First-principles data

| compound | symmetry | case | method | remark | computed energy gap [eV] | measured |
|---|---|---|---|---|---|---|
| AlB2-type scandium diboride | P6/mmm | - | WC | - | 0.00 | band gap = 0 eV (a metal, no gap) |
| chalcopyrite lithium aluminum telluride | - | on the lattice of LiGaTe2 | HSE06@PBE | - | 3.05 | - |
| tetragonal AlPO$_{4}$ (aluminium phosphate) | I-4 | - | GW (G₀W₀@PBE) | - | 8.95 | AlPO4 (phase not stated): optical gap = 8.1 eV |
| monoclinic ordered Sn$_{0.3125}$Ge$_{0.3125}$Si$_{0.375}$ | Cm | +1.5% biaxial strain in the (001) plane | PBEsol | - | 0.00 | - |
| orthorhombic In$_{2}$B$_{3}$P$_{5}$ | Imm2 | - | r2SCAN+rVV10 | - | 0.29 | - |
| trigonal ZrSiC$_{2}$ | P3m1 | - | GLLB-SC | - | 1.41 | - |
| rhombohedral CdZn$_{2}$Ga$_{2}$O$_{6}$ (cadmium zinc gallium oxide) | R3m | on the lattice of CdZn2In2O6 | PBE | - | 0.15 | - |
| orthorhombic TiHfMgSrO$_{6}$ | Pmm2 | - | r2SCANh | - | 3.99 | - |
| rhombohedral K$_{2}$SeCl$_{3}$I$_{3}$ | R3m | at 2 GPa | HSE06@PBE | - | 1.69 | - |
| tetragonal Ag-Au-Cu-In compound AgAuCu$_{2}$In$_{8}$ | P422 | - | PBEsol | - | 0.00 | - |
| monoclinic Ti-Mo-Pt-Ni compound TiMoPt$_{2}$Ni$_{2}$ | C2/m | - | PBEsol | - | 0.00 | - |
| Ga2CS | P3m1 | +1% biaxial strain in the (0001) plane | r2SCAN | doubtful: the k-points may have missed a band edge, or a crossing of bands | 1.62 | - |
| rhombohedral ordered CoGe$_{0.25}$Si$_{0.75}$ | R3 | +0.75% biaxial strain in the (0001) plane | r2SCAN | - | 0.00 | - |
| monoclinic MnVO$_{4}$ (manganese vanadium oxide) | P2$_{1}$/c | +1.6% biaxial strain in the (010) plane | PBE | - | 0.00 | - |
| CdZnSSe | P3m1 | - | GW (G₀W₀@PBE) | - | 1.38 | Cd0.5Zn0.5S0.5Se0.5 (wurtzite, P63mc): band gap = 2.43 eV (film, 300 K, optical transmission) |
| rhombohedral PbSi$_{4}$C$_{5}$ | R3m | - | HSE06 | - | 1.19 | - |
| hexagonal MgS (magnesium sulphide) | P6$_{3}$mc | -2.25% biaxial strain in the (11-20) plane, other dimensions held | LDA | - | 3.26 | - |
| SnGeBi4Se8 | - | sheet | r2SCAN | doubtful: so small a gap may close between the k-points | 0.03 | - |
| cubic GeI$_{4}$ (germanium(IV) iodide) | P-43m | - | HSE06 | - | 1.93 | - |
| orthorhombic TiSiO$_{4}$ (titanium orthosilicate) | Cmmm | +1% biaxial strain in the (001) plane | HSE06 | - | 2.60 | - |
| rhombohedral CdCoTe$_{2}$ (cadmium cobalt telluride) | R3m | - | r2SCAN | not the ground state | 0.00 | - |
| monoclinic Si$_{6}$Ge$_{5}$C | Cm | - | LAK | - | 0.71 | - |
| cubic Ca$_{2}$SnZrO$_{6}$ (calcium tin zirconium oxide) | Fm-3m | - | LDA (VWN) | - | 3.65 | - |
| monoclinic ordered Mg$_{0.25}$Cd$_{0.25}$Zn$_{0.5}$O | Pm | - | HSE06@PBE | - | 2.43 | - |
| B3NP2 | P3m1 | -0.75% uniaxial strain along [11-20] | revTPSS | - | 0.26 | - |
| rhombohedral Li$_{2}$PTaO$_{6}$ | R3 | - | PBEsol | - | 3.32 | - |
| orthorhombic AlGaBP$_{3}$ | C222$_{1}$ | +3% shear strain between [010] and [001] | PBE0@PBE | - | 2.46 | - |
| orthorhombic Ni-Au-Zn compound Ni$_{5}$AuZn$_{6}$ | Pmmm | - | PBE | - | 0.00 | - |
| tetragonal ScMgS$_{2}$I | I-4m2 | +1.5% biaxial strain in the (001) plane, other dimensions held | PBE0 | - | 3.80 | - |
| ZrPdGe2Si2 | C2 | - | r2SCAN+rVV10 | - | 0.00 | - |
| wurtzite LiBr | P63mc | - | PBEsol | - | 4.83 | LiBr (NaCl structure, Fm-3m): band gap = 7.6 eV |
| tetragonal ZrSi$_{3}$O$_{8}$ | P-4m2 | - | r2SCAN | - | 5.20 | - |